Calculated properties

Y6As5S (C2/m, #12), biaxial ε∥ = +1%, (001) plane by DFT-LDA => calculated band gap 0.00 eV
COTe (R3m, #160) by DFT-LDA => calculated band gap 2.96 eV
SnAuSb (P2_13, #198) by DFT (PBEsol) => calculated band gap 0.00 eV
36H-SiC (P3m1), +1.5% uniaxial strain along [0001] by GFN1-xTB (tight binding) => calculated band gap 2.16 eV [experiment: unstrained SiC (2H, P63mc): band gap = 3.33 eV (indirect, exciton gap)]
As3Al5N7P (P3m1) by HSE06 hybrid DFT => calculated band gap 0.00 eV
cubic TiS2 (Fd-3m), -1% biaxial strain in the (110) plane by DFT (PBEsol) => calculated band gap 0.00 eV [experiment: unstrained TiS2 (1T, P-3m1): band gap = 0.17 eV]
SrSiO3 (Pm-3m, #221), biaxial ε∥ = -0.5%, (001) plane by r2SCAN0 => calculated band gap 6.38 eV
Cr2YGe2 (I4/mmm, #139) by SCAN => calculated band gap 0.00 eV
Mg2Ge2S3Se (C2/m, #12) by HSE06 hybrid DFT => calculated band gap 1.13 eV
PtRh2In6 (P-3m1, #164), using the Mg6Rh2Pt cell parameters by r2SCAN meta-GGA => calculated band gap 0.00 eV
HP1-SiS2 (P2_1/c, #14), [010]–[100] shear strain: +3.6% by r2SCAN+rVV10 => calculated band gap 3.56 eV
In2Sr3O4Te2 (R-3m, #166), pressurized to 1.5 GPa by HSE12 => calculated band gap 0.00 eV
AlGaNb2O8 (Cm) by PBE0 => calculated band gap 5.78 eV
NiTi3S6 (R-3, #148) by PBEsol+SOC => calculated band gap 0.00 eV [experiment: Ni0.3333TiS2 (alloy): band gap = 0 eV (a metal, no gap)]
Al4Ni (I4/m, #87), biaxial ε∥ = -1.2%, (001) plane by OFR2 => calculated band gap 0.00 eV
ScCu4P2 (P42/mnm) by r2SCAN meta-GGA => calculated band gap 0.00 eV
CO2-III by DFT-LDA => calculated band gap 6.47 eV
SnZnAg2S3Te (Cm, #8), Cm ordered phase, 100% dissimilar pairs by r2SCAN meta-GGA => calculated band gap 0.33 eV
γ-SnCu3, pressurized to 4 GPa by PBEsol+D3(BJ) => calculated band gap 0.00 eV [experiment: SnCu3 (Cmcm) at ambient pressure: band gap = 0 eV (metallic, no gap)]
V5S4 (I4/m, #87), ε = +1% along [001], all other strain components zero by r2SCAN meta-GGA => calculated band gap 0.00 eV
CoYC (P4_2/mmc, #131) by r2SCAN meta-GGA => calculated band gap 0.00 eV [experiment: band gap = 0 eV (a metal, no gap)]
ZrLiCsF6 (P312, #149) by DD-r2SCANH => calculated band gap 12.68 eV
ZnPb2F6 (I4/mmm, #139) by DD-r2SCANH => calculated band gap 6.89 eV
Al2BaO4 (P6_322, #182), biaxial ε∥ = +1.2%, (0001) plane by mBJ => calculated band gap 6.27 eV [experiment: unstrained Al2BaO4 (P63): band gap = 5.8 eV (approximate)]